DFT results

When rhombohedral Bi (space group R-3m) is calculated with LDA, the atomic volume is 33 A^3/atom. Measurements on it find a volume of 35.38 Å³/atom (diffraction). When TiWGe (space group R3m) is calculated with r2SCAN, the atomic volume is 16 A^3/atom. When H2CdO2 (space group P-3m1) (+2% biaxial strain in the (0001) plane) is calculated with PET-OMAD-S+D3(BJ) (machine-learned potential), the atomic volume is 10 A^3/atom. When unstrained H2CdO2 (Cm) is measured, the volume is 9.85 Å³/atom (diffraction). We ran PET-OMAD-S (machine-learned potential) on ordered KBr0.25Cl0.75 (space group Pm-3m) and found that its atomic volume is 32 A^3/atom.